Within r²SCAN, NiAs-type scandium monotelluride (-2% biaxial strain parallel to (112̄0)) is found to have a lattice constant a of 4.098 Å, a lattice constant c of 6.785 Å, a density of 5.691 g/cm³, a mean distance to the nearest neighbour of 2.917 Å, a shortest distance from Sc to its first shell of neighbours of 2.917 Å and a longest distance from Sc to its first shell of neighbours of 2.939 Å. Measurements on unstrained ScTe (NiAs type, P63/mmc) find a = 4.12, c = 6.748 Å. Measurements on unstrained ScTe (hexagonal, P63/mmc) find a density of 5.65 g/cm³ (298 K).

Within r²SCAN, In4AsPBi2 (I-4) (+0.75% biaxial strain in the (001) plane) is found to have a lattice constant a of 6.439 Å, a lattice constant c of 12.53 Å, a density of 6.284 g/cm³, a mean distance to the nearest neighbour of 2.682 Å, a shortest distance from P to its first shell of neighbours of 2.594 Å and a longest distance from P to its first shell of neighbours of 2.594 Å.

Within r²SCAN, monoclinic silver carbonate (external pressure of 4 GPa) is found to have a lattice constant a of 3.047 Å, a lattice constant b of 9.558 Å, a lattice constant c of 4.827 Å, a density of 6.515 g/cm³, a mean distance to the nearest neighbour of 1.600 Å and a shortest distance from O to its first shell of neighbours of 1.284 Å. As measured, Ag2CO3 (P21/m) has a = 4.852, b = 9.549, c = 3.254 Å (295 K, synchrotron X-ray powder diffraction, on the paper's own axes). As measured, Ag2CO3 (P21/m) at ambient pressure has a density of 6.077 g/cm³ (given as specific gravity).

Ni₅SiAs (P4/mmm) was studied in r²SCAN, where its lattice constant a equals 3.583 Å, its lattice constant c equals 6.309 Å, its density equals 8.129 g/cm³, its mean distance to the nearest neighbour equals 2.368 Å, its shortest distance from Ni to its first shell of neighbours equals 2.343 Å and its longest distance from Ni to its first shell of neighbours equals 2.533 Å.

NaLiZrSe₃ (C2/m) (-0.8% biaxial strain parallel to (001)) was studied in HSE06, where its lattice constant a equals 6.805 Å, its lattice constant b equals 11.58 Å, its lattice constant c equals 7.088 Å, its density equals 4.473 g/cm³, its mean distance to the nearest neighbour equals 2.730 Å and its shortest distance from Se to its first shell of neighbours equals 2.680 Å.

Within r²SCAN, TaWMo₄ (Cmmm) (-1% biaxial strain parallel to (010)) is found to have a lattice constant a of 4.443 Å, a lattice constant b of 9.607 Å, a lattice constant c of 4.441 Å, a density of 13.12 g/cm³, a mean distance to the nearest neighbour of 2.725 Å and a shortest distance from Mo to its first shell of neighbours of 2.713 Å.

bismuth oxyselenide (I4/mmm) was studied in r²SCAN, where its lattice constant a equals 3.893 Å, its lattice constant c equals 12.28 Å, its density equals 9.437 g/cm³, its mean distance to the nearest neighbour equals 2.513 Å, its shortest distance from O to its first shell of neighbours equals 2.318 Å and its longest distance from O to its first shell of neighbours equals 2.318 Å. Measurements on it find a = 3.891, c = 12.21 Å (quoted from Boller 1973).

Pb₄CGe₃ (P4̄m2) (+3% biaxial strain parallel to (001)) was studied in r²SCAN, where its lattice constant a equals 4.421 Å, its lattice constant c equals 11.90 Å, its density equals 7.559 g/cm³, its mean distance to the nearest neighbour equals 2.634 Å, its shortest distance from C to its first shell of neighbours equals 2.483 Å and its longest distance from C to its first shell of neighbours equals 2.483 Å.

Within r²SCAN, magnesium aluminate spinel (Fd3̄m) (-1.2% uniaxial strain parallel to [111]) is found to have a lattice constant a of 8.065 Å, a density of 3.603 g/cm³, a mean distance to the nearest neighbour of 1.914 Å, a shortest distance from Al to its first shell of neighbours of 1.910 Å, a longest distance from Al to its first shell of neighbours of 1.919 Å and a mean transverse strain of 0.240 %. Experiment gives unstrained MgAl2O4 (Fd-3m) a = 8.08 Å. Experiment gives unstrained MgAl2O4 (spinel, Fd-3m) a density of 3.582 g/cm³ (299 K, X-ray cell volume).

Within r²SCAN, NbPt (P4/mmm) is found to have a lattice constant a of 2.803 Å, a lattice constant c of 4.111 Å, a density of 14.81 g/cm³ and a mean distance to the nearest neighbour of 2.803 Å.

Hg6S2Te3Se (P1) was studied in r²SCAN, where its lattice constant a equals 7.691 Å, its lattice constant b equals 7.697 Å, its lattice constant c equals 7.707 Å, its density equals 7.700 g/cm³ and its mean distance to the nearest neighbour equals 2.650 Å.

Within r²SCAN, RbAuS₂ (P4/mbm) is found to have a lattice constant a of 7.778 Å, a lattice constant c of 3.546 Å, a density of 5.365 g/cm³, a mean distance to the nearest neighbour of 2.646 Å and a mean distance from S to its 2 nearest neighbours of 2.369 Å.

Within r²SCAN, VNbMoP₃ (R3) (-0.8% biaxial strain parallel to (0001)) is found to have a lattice constant a of 5.573 Å, a lattice constant c of 9.681 Å, a density of 6.364 g/cm³, a mean distance to the nearest neighbour of 2.441 Å, a shortest distance from Nb to its first shell of neighbours of 2.467 Å and a longest distance from Nb to its first shell of neighbours of 2.488 Å.

Within r²SCAN, aluminum selenide (Cc) is found to have a lattice constant a of 11.82 Å, a lattice constant b of 6.776 Å, a lattice constant c of 7.392 Å, a density of 3.811 g/cm³, a mean distance to the nearest neighbour of 2.360 Å and a β of the conventional cell of 121.1 °. In the lab, it shows a density of 3.91 g/cm³ (monoclinic).

Within HSE06, MgLiVO₄ (Cmcm) (external pressure of 10 GPa) is found to have a lattice constant a of 5.475 Å, a lattice constant b of 8.364 Å, a lattice constant c of 6.037 Å, a density of 3.512 g/cm³, a mean distance to the nearest neighbour of 1.755 Å and a shortest distance from V to its first shell of neighbours of 1.656 Å. In experiments on MgLiVO4 (Cmcm), a = 5.628, b = 8.612, c = 6.238 Å (293 K, diffraction, on the paper's own axes).

Within r²SCAN, Hg₅Se₄Te (R3m) (+2.4% uniaxial strain parallel to [0001]) is found to have a lattice constant a of 4.395 Å, a lattice constant c of 55.55 Å, a density of 7.753 g/cm³, a mean distance to the nearest neighbour of 2.700 Å, a shortest distance from Se to its first shell of neighbours of 2.665 Å and a longest distance from Se to its first shell of neighbours of 2.706 Å.